- HoCrTeO6 (P-31c, no. 163): r2SCAN+U (remark: 4f moments left out) net magnetic moment μ 0.00 Bohr magnetons per atom
- Cd5Te4S (I-4, no. 82): r2SCAN+rVV10 net magnetic moment μ 0.00 Bohr magnetons per atom
- LaErO3 (Pnma, no. 62): r2SCAN volume 14.9 Å³ per atom; vs measured: volume = 15.00 Å³/atom (diffraction)
- δ-GaSe: r2SCAN+rVV10 net magnetic moment μ 0.00 Bohr magnetons per atom
- Zr2Co (I4/mcm), (310) surface: r2SCAN E_vac − E_F 3.66 eV
- Y2VO5 (C2/c): derived from Berry phases for the Born charges (r2SCAN+U) largest principal component of the Born dynamical charge on vanadium 4.90 e
- AlVO4 (P-1): r2SCAN bulk modulus B 122 GPa
- Li2S (Fm-3m): BSE on r2SCAN linear dichroism at the S 1s absorption edge 0.00 Mb, Bethe-Salpeter exciton binding energy E_b of the first S 1s absorption peak -0.9 eV
- YZr2Sn (I4/mmm, no. 139): r2SCAN formation energy -0.33 eV/atom
- K4BeAs2 (R-3m, no. 166): HSE06 κ_ph(300 K) along a from HSE06 Boltzmann transport calculations 1.17 W/(m·K), lattice thermal conductivity κ_b at 300 K from HSE06 BTE calculations 1.17 W/(m·K), lattice thermal conductivity along the c axis at 300 K (BTE, HSE06) 0.95 W/(m·K), HSE06 BTE mean free path Λ_50 at 50% thermal conductivity accumulation at 300 K 9.9 nm, mean phonon thermal conductivity κ_ph at 300 K for isotopically pure material (Boltzmann transport, HSE06) 1.10 W/(m·K), proportion of heat-carrying phonon scattering due to 4-phonon interactions at 300 K (Peierls-Boltzmann equation, HSE06 hybrid functional) 15.2 %
- Pr5Si4 (P4_12_12, no. 92): PBEsol (remark: 4f levels left out) calculated energy gap 0.00 eV
- SrMn2O(PO4)2 (C2), temperature: 300, mass of: Sr, mass: 226.0: Boltzmann equation in r2SCAN+U, with Sr's mass set to 226 (remark: without scattering by spins) b-axis lattice thermal conductivity κ_l at T = 300 K from Boltzmann transport theory in r2SCAN+U, with one element assigned a different mass 1.95 W/(m·K), κ_L along c at 300 K (r2SCAN+U BTE, modified mass for one element) 1.10 W/(m·K)
- Mg2HgS3 (Cmc2_1, no. 36): r2SCAN+rVV10 mass density 4.07 g/cc, decomposition energy ΔE_d (compound minus competing phases) 53 meV/atom, cohesive energy 3.43 eV/atom
- CaHf(BO3)2 (R-3, no. 148), gap: HSE06, wavelength: 589, thickness: 500: r2SCAN with independent particles and HSE06's gap, at 589 nm refractive index n at 589 nm (below the direct band gap) 1.77, birefringence at 589 nm (if below the direct band gap) 0.069
- Cs2HgSbBr6 (Fm-3m, no. 225): r2SCAN+rVV10 mass density 4.84 g/cc, decomposition energy ΔE_d (compound minus competing phases) 60 meV/atom, cohesive energy 2.59 eV/atom, DOS at the Fermi level 0.20 per eV per atom
- Cu2HgSiTe3S (Cm, no. 8): HSE06 formation energy -0.29 eV/atom
- stannite Cu2CdGeS4: HSE06 net magnetic moment μ 0.00 Bohr magnetons per atom
- BaSrHfZrO6 (F-43m, no. 216): PBE0 calculated min. direct gap 5.77 eV, mass density 6.83 g/cc, decomposition energy ΔE_d (compound minus competing phases) 25 meV/atom
- CaNi4Cu8 (I4/mmm, no. 139): r2SCAN net magnetic moment μ 0.00 Bohr magnetons per atom
- CdAsP (I2_12_12_1, no. 24): r2SCAN shear modulus G 25 GPa, Young's modulus (Y) 64 GPa
- PbC4O4 (I4/mcm, no. 140): r2SCAN+rVV10 calculated energy gap 2.48 eV
- NbCrGe (P-62m, no. 189): r2SCAN+rVV10 shear modulus G 71 GPa, Young's modulus (Y) 182 GPa
- CaNiSn3(101) slab (I4mm, no. 107), ISPIN = 1: r2SCAN surface energy γ 0.65 J m⁻²
- Hg2InBi5(111) slab (Cm, no. 8): r2SCAN+rVV10 surface energy γ 0.43 J m⁻²
- Nb6Mo5Pt (Immm, no. 71): r2SCAN shear modulus G 94 GPa, Young's modulus (Y) 247 GPa
- Cu2ZnSiSeS3 (Cm, no. 8): Boltzmann equation in r2SCAN+rVV10 r2SCAN BTE coherent share of κ_lat at 300 K 1.55 %, lattice thermal conductivity anisotropy ratio κ_max/κ_min at 300 K (BTE, r2SCAN) 1.17, r2SCAN BTE phonon thermal conductivity κ_ph in the direction of poorest heat conduction at 300 K 6.65 W/(m·K), average phonon linewidth-to-frequency ratio at 300 K from the Boltzmann transport equation with r2SCAN 2.28 %, direction-averaged lattice thermal conductivity κ_L at 300 K from dispersion-corrected r2SCAN 7.07 W/(m·K)
- NbRhSi (Pnma, no. 62): r2SCAN r2SCAN resistivity of a square wire of width 8 nm at 300 K, including any spin-orbit correction 94.5 uOhm cm, Drude relaxation time at 300 K (r2SCAN, with any spin-orbit correction) 30.5 fs, phonon contribution to the resistivity at 77 K from Ziman's formula with the r2SCAN functional and any spin-orbit coupling (SOC) correction 6.16 uOhm cm, Drude plasma energy at the r2SCAN level, with any correction for the spin-orbit interaction 1.76 eV, relative increase in electron-phonon resistivity with temperature at 300 K in r²SCAN (spin-orbit correction included, if any) 0.384 % per K, electrical resistivity anisotropy ratio (max/min) 1.40
- Sr2CuGa7 (P4mm, no. 99): r2SCAN shear modulus G 29 GPa, Young's modulus (Y) 75 GPa
- CuInAl4S8 (F-43m, no. 216): r2SCAN mass density 3.49 g/cc, decomposition energy ΔE_d (compound minus competing phases) -2 meV/atom, cohesive energy 4.26 eV/atom
- Sr2Ga2TaSbO10 (P2/c, no. 13): r2SCAN net magnetic moment μ 0.00 Bohr magnetons per atom
- Y2GaS(101) slab (Cmcm, no. 63): r2SCAN+rVV10 E_vac − E_F 3.29 eV
- C11b MoSi2: r2SCAN mass density 6.30 g/cc, decomposition energy ΔE_d (compound minus competing phases) -149 meV/atom, cohesive energy 5.46 eV/atom, DOS at the Fermi level 0.07 per eV per atom; vs measured: density = 6.24 g/cm³ (tetragonal, X-ray density)